Q: What does TASK give for RuO<sub>2</sub> (C2/m) (ε<sub>biax</sub> = +1% in the (001) plane)?
A: The computed bandgap is 0.00 eV.
Experimentally, unstrained RuO2 (P42/mnm) has a band gap of 0 eV (a metal, no gap).

Task: estimate the r2SCANh result for K<sub>2</sub>FeSe<sub>2</sub> (Ibam).
Answer: magnetization M 0.80 Bohr magnetons per atom